First-principles data

When a (100) slab of dibismuth triselenide (Bi2Se3) (No. 62) (film 11.7 angstroms in thickness) is calculated with HSE06@PBE, the VBM depth below vacuum is 5.58 eV. When a (110) slab of zinc-blende ZnSe (film 8.0 angstroms in thickness) is calculated with TPSS, the VBM depth below vacuum is 5.73 eV. Experiment gives it an ionisation energy of 6.82 eV ((110) face).